Computed values

Calculations on the (010) facet of double perovskite MgLa₂TiO₆ (11.3 Å thin film) with GGA-PBE yield a specific surface energy of 1.0 J/m2. In experiments on Co (Fm-3m), the mean surface energy is 2.282 J/m² (high temperature, near melting point). With MEAM (force field), we obtain for the (111) facet of fcc cobalt metal (6.0 Å thin film) a specific surface energy of 2.1 J/m2. Calculations on the (10-11) facet of rhombohedral tetraaluminium tricarbide (11.5 Å thin film) with SevenNet-0+D3(BJ) (machine-learned potential) yield a specific surface energy of 1.9 J/m2. Experimentally, W (Im-3m) has a mean surface energy of 2.8 J/m² (solid-vapor surface). Calculations on the (111) facet of bcc wolfram (3.6 Å thin film) with LDA (VWN) (remark: doubtful: it includes the strain energy of another functional's geometry) yield a specific surface energy of 3.9 J/m2. Calculations on the (311) facet of AuGe₂ in #225 (7.5 Å thin film) with GGA-PBEsol yield a specific surface energy of 0.7 J/m2. With r2SCAN+rVV10+SOC, we obtain for the (010) facet of PtNiSi₂ in #26 (17.6 Å thin film) (remark: doubtful: it includes the strain energy of another functional's geometry) a specific surface energy of 2.5 J/m2. Calculations on the (11-20) facet of InGaAlAs₃ in #156 (8.3 Å thin film) with r2SCAN+D3(BJ) (remark: doubtful: it includes the strain energy of another functional's geometry) yield a specific surface energy of 0.8 J/m2. With PET-OMat-S (machine-learned potential), we obtain for the (100) facet of Au₂Cu₅ in #12 (4.4 Å thin film) a specific surface energy of 1.3 J/m2. With rigid-ion Morse (force field), we obtain for the (110) facet of zinc orthogermanate in #122 (10.1 Å thin film) a specific surface energy of 1.3 J/m2. Calculations on the (0001) facet of LiHg₃ in #194 (9.6 Å thin film) with GGA-PBEsol yield a specific surface energy of 0.5 J/m2. With r²SCAN, we obtain for the (100) facet of TiTaGe₂Si₂ in #5 (8.5 Å thin film) a specific surface energy of 1.7 J/m2. Calculations on the (111) facet of VIr₃ in #221 (4.4 Å thin film) with rev-vdW-DF2 (remark: doubtful: it includes the strain energy of another functional's geometry) yield a specific surface energy of 2.8 J/m2. With PBE+U, we obtain for the (10-10) facet of cobaltic fluoride in #167 (4.4 Å thin film) (remark: not the ground state; doubtful: it includes the strain energy of another functional's geometry) a specific surface energy of 0.0 J/m2. With DFT-LDA, we obtain for the (010) facet of VRuO₄ in #14 (4.7 Å thin film) a specific surface energy of 1.4 J/m2. With MEAM (force field), we obtain for the (111) facet of fcc elemental rhodium (4.4 Å thin film) a specific surface energy of 2.6 J/m2. Calculations on the (110) surface of Fe4Co in I4/m (4.5 Å film) with BLYP (remark: doubtful: it includes the strain energy of another functional's geometry) yield a specific surface energy of 2.2 J/m2. With DFT-LDA, we obtain for the (100) surface of GaAl2P2N in Imm2 (7.2 Å film) (remark: doubtful: it includes the strain energy of another functional's geometry) a specific surface energy of 1.1 J/m2. With PW91, we obtain for the (100) facet of Mg₂CaSn₂S₅ in #139 (8.0 Å thin film) (remark: doubtful: it includes the strain energy of another functional's geometry) a specific surface energy of 0.4 J/m2. Calculations on the (11-20) facet of LiCaGaAs₂ in #156 (6.2 Å thin film) with DFT-LDA (remark: doubtful: it includes the strain energy of another functional's geometry) yield a specific surface energy of 0.8 J/m2. Calculations on the (010) facet of Mg₃ZnO₄ in #12 (4.5 Å thin film) with GGA-PBE yield a specific surface energy of 2.0 J/m2. Calculations on the (11-20) facet of titanium monosulphide in #187 (6.5 Å thin film) with r2SCAN+rVV10 (remark: doubtful: it includes the strain energy of another functional's geometry) yield a specific surface energy of 1.9 J/m2. With MACE-MPA-0 (machine-learned potential), we obtain for the (11-20) surface of LaBiS3 in P3m1 (4.6 Å film) a specific surface energy of 0.3 J/m2. Experimentally, Pt (Fm-3m) has a mean surface energy of 2.49 J/m² (by extrapolating the liquid's surface tension to 0 K). With rVV10, we obtain for the (001) facet of fcc platinum (9.9 Å thin film) (remark: doubtful: it includes the strain energy of another functional's geometry) a specific surface energy of 2.0 J/m2. With PET-OMAD-S (machine-learned potential), we obtain for the (010) surface of Ge2STe in Cm (6.0 Å film) a specific surface energy of 0.5 J/m2.